zirconium palladium germanide (ZrPd3Ge2) [Pmc2_1, No. 26], point defect Bi_{Ge} (next to 8 Pd and 1 Zr), 1/8 substitution; r²SCAN+SOC; density of states within about 0.4 eV of the Fermi energy 0.530 states/eV per atom
tin sulfide (SnS) [P4/nmm, No. 129], (001) facet, slab thickness = 11.8 Å; DFT-PBEsol; surface energy 0.1 J m-2
magnesium gold nitride (Mg3AuN) [Pm-3m, No. 221]; hybrid DFT (HSE06); density of states within about 0.4 eV of the Fermi energy 0.267 states/eV per atom
Ag-Cu compound AgCu7 [Cmmm, No. 65], point defect V_{Cu}^0 (site 3 of 3), in the copper-rich limit, using a cell of 32 atoms; PET-OMat-S (machine-learned potential); defect formation energy 0.9 eV
strontium tin oxide (Sr2SnO4) [P4_2/ncm, No. 138], substitutional vanadium impurity at the tin site, 1/4 substitution; hybrid DFT (HSE06); substitution energy E_sub -3.0 eV
Mn-Fe-Ni compound MnFeNi2 [R3m, No. 160], (11-20) facet, slab thickness = 3.7 Å; DFT-PBEsol; density of states within about 0.2 eV of the Fermi energy 1.241 states/eV per atom; degree of spin polarisation around EF -35.37 %; highest spin magnetic moment among all atomic sites 3.747 μ_B
TiHfCN [P4mm, No. 99], point defect P_{C} (site 1 of 3), 1/12 substitution; DFT (r2SCAN); a-axis length 3.168 Å; unit-cell edge length c 13.45 Å; ⟨d⟩ from the doped site to its 6 NNs 2.346 Å; atomic volume change ΔΩ/Ω0 1.984 %
yttrium copper oxide (YCu3O4) [Pm-3n, No. 223], point defect O_{i}^0, 32-site supercell; DFT-PBEsol; density of states within about 0.4 eV of the Fermi energy 0.395 states/eV per atom
Bi2Ti2O7 [C2/m]; DFT (LDA) (remark: doubtful: it includes the strain energy of another functional's geometry); formation energy from the elements -2.4 eV/atom
1T-HfS2, point defect Ni_{Hf}, 1/9 substitution; hybrid DFT (HSE06); theoretical width of the largest electronic gap close to EF 1.157 eV; theoretical occupied-unoccupied gap 1.157 eV [experimental value: undoped HfS2 (1T, CdI2-type, P-3m1): band gap 1.99 eV (300 K, optical absorption)]
In3Al2Sb5 [I-4m2], (100) surface, 4.5 Å film; DFT (r2SCAN); electron affinity 3.7 eV
Hf-Pd-Au compound HfPd2Au [P4/mmm, No. 123]; DFT (r2SCAN); density of states within about 0.4 eV of the Fermi energy 0.319 states/eV per atom
lithium lutetium rhodium antimonide (LiLuRhSb) [Imm2, No. 44]; DFT (r2SCAN); G_VRH 56.99 GPa; polycrystalline Young's modulus (Hill) 145.9 GPa; Voigt-Reuss-Hill Poisson ratio ν_VRH 0.280; vL (polycrystal) 4.385 km s⁻¹; transverse elastic wave velocity in the polycrystal 2.425 km s⁻¹; Debye temperature from elastic constants 310.3 K
wurtzite-stannite Cu2ZnSiSe4, point defect Sb_{Si}, 1/4 substitution; HLE16; net spin magnetization integrated over the cell 1 μ_B; highest spin magnetic moment among all atomic sites 0.161 μ_B
copper zinc tin oxide (Cu2ZnSnO4) [Pmm2, No. 25], point defect Mg_{Cu} (site 1 of 2), 1/8 substitution; DFT (LDA); net spin magnetization integrated over the cell 0.000 μ_B; highest spin magnetic moment among all atomic sites 0.000 μ_B
hafnium chromium nitride (HfCrN) [P4/nmm, No. 129], (100) facet, slab thickness = 6.2 Å; DFT-PBEsol; ⟨dNN⟩ 2.029 Å; slab thickness between the outermost nuclei 4.807 Å; shortest interatomic distance d_min 1.955 Å
scandium bismuth telluride (Sc2BiTe) [R-3m, No. 166], point defect V_{Bi}^0, 28-atom supercell, referenced to the pure elements; DFT (r2SCAN); defect formation energy 3.1 eV
Ba2CaNbO6 [C2/m], (010) surface, 11.9 Å film; EV93; density of states within about 0.2 eV of the Fermi energy 1.021 states/eV per atom
tantalum titanium carbide (TaTi4C5) [I4/m, No. 87], point defect F_{C} (next to 2 Ta and 4 Ti), 1/15 substitution; DFT (r2SCAN); a-axis length 6.921 Å; unit-cell edge length c 4.376 Å; ⟨d⟩ from the doped site to its 6 NNs 2.357 Å; atomic volume change ΔΩ/Ω0 1.304 %
Sr-Mg-Al compound SrMgAl4 [P6/mmm, No. 191], (10-10) facet, slab thickness = 8.0 Å; DFT (r2SCAN); theoretical band-gap energy 0.0 eV
hafnium vanadium fluoride (HfVF6) [Fm-3m, No. 225], point defect Nb_{V}, 1/4 substitution; SOGGA (remark: doubtful: it includes the strain energy of another functional's geometry); substitution energy E_sub 2.1 eV
Mg-Au-Zn compound MgAu6Zn5 [C2/m, No. 12], point defect V_{Zn}^0 (site 3 of 3), 24-atom supercell, referenced to the pure elements; hybrid DFT (HSE06) (remark: doubtful: it includes the strain energy of another functional's geometry); defect formation energy 0.8 eV
TaPd2 [Immm], Au substituting for Pd, 1 in 18; PET-OMat-S (machine-learned potential); substitution energy E_sub 0.4 eV
HfZnGa2 [P4/mmm], neutral Hf vacancy, 32-atom cell; TM; density of states within about 0.4 eV of the Fermi energy 0.299 states/eV per atom